Calculations on Al6As3GaP4 (No. 160) with SevenNet-0 (machine-learned potential) yield a formation enthalpy of -0.55 eV/atom. Calculations on SnTiPtSe6 (R3) with MS-PBEl (remark: doubtful: it includes the strain energy of another functional's geometry) yield a formation enthalpy of -0.55 eV/atom. Calculations on Ga2MoTi2 (No. 12) with PET-MAD-S 1.6 (machine-learned potential) yield a formation enthalpy of -0.32 eV/atom. With HSE06, we obtain for Cu2MnS4Zr (No. 42) a formation enthalpy of -1.02 eV/atom. With MACE-MPA-0 (machine-learned potential), we obtain for GaHfTa (No. 69) a formation enthalpy of -0.31 eV/atom. Calculations on InGeTe (R-3m) with r2SCAN+rVV10 yield a formation enthalpy of -0.25 eV/atom. With MS0, we obtain for AgAlHg2S2Se2 (No. 8) a formation enthalpy of -0.42 eV/atom. As measured, CaCO3 (phase not stated) has a formation enthalpy of -1207.1 kJ/mol, or -2.5022 eV/atom (298 K, polymorph not named, listed separately from calcite). With PBEsol, we obtain for CaCO3 (Imm2) a formation enthalpy of -2.31 eV/atom. Calculations on PbS4Sr3 (No. 123) with RPA@r2SCAN yield a formation enthalpy of -2.09 eV/atom. With vdW-DF3-opt1, we obtain for Cd7Se2Te5 (C2/m) (remark: doubtful: it includes the strain energy of another functional's geometry) a formation enthalpy of -0.34 eV/atom. With LDA, we obtain for AlBa2O6Ru (No. 225) (remark: not the ground state; doubtful: it includes the strain energy of another functional's geometry) a formation enthalpy of -2.77 eV/atom. Calculations on Ga2InSe2Te (No. 156) with PBEsol+D3(BJ) (remark: doubtful: it includes the strain energy of another functional's geometry) yield a formation enthalpy of -0.36 eV/atom. Calculations on CsMgAgTe2 (I-4m2) with LDA yield a formation enthalpy of -0.81 eV/atom. With r2SCAN+SOC, we obtain for Cl6KRb2Tl (No. 148) a formation enthalpy of -1.73 eV/atom. With PET-MAD-S 1.6 (machine-learned potential), we obtain for Ca3STe2 (No. 139) a formation enthalpy of -2.06 eV/atom. As measured, Ca2Si (Pnma) has a formation enthalpy of -168 kJ/mol (powder, 298 K, Knudsen effusion mass spectrometry and microbalance). Calculations on dicalcium silicide (No. 225) with PET-OMat-S (machine-learned potential) yield a formation enthalpy of -0.44 eV/atom. With HSE06, we obtain for Co4Ge2Ni3 (No. 164) (remark: doubtful) a formation enthalpy of -0.19 eV/atom. Calculations on AlCu2Ru (No. 216) with PET-OMat-S (machine-learned potential) yield a formation enthalpy of -0.15 eV/atom. With r²SCAN, we obtain for Mg2Cd2Zn2Se3S3 (P1) a formation enthalpy of -1.08 eV/atom. Calculations on CdHgO7Zn5 (No. 160) with r2SCAN+D4 yield a formation enthalpy of -1.35 eV/atom. With PET-OMAD-S (machine-learned potential), we obtain for AlHfRhRu (No. 216) a formation enthalpy of -0.94 eV/atom. Calculations on GeRu2Sb (No. 26) with SOGGA11 yield a formation enthalpy of -0.23 eV/atom. Calculations on I4KRb2Tl (No. 10) with PBEsol yield a formation enthalpy of -1.41 eV/atom. Calculations on niobium indium carbide (No. 160) with PET-MAD-S 1.6 (machine-learned potential) yield a formation enthalpy of -0.53 eV/atom.